| Crystal | Space group | Functional | Result | experiment |
|---|---|---|---|---|
| ZrScLiO₄ | P4₃22 | r2SCAN | density 3.90 g/cm³; energy above competing phases 87 meV/atom; cohesive energy 6.61 eV/atom | - |
| TlMg₂Li | Fm-3m | PBE | volume 21.4 Å³/atom | volume = 19.97 Å³/atom (diffraction) |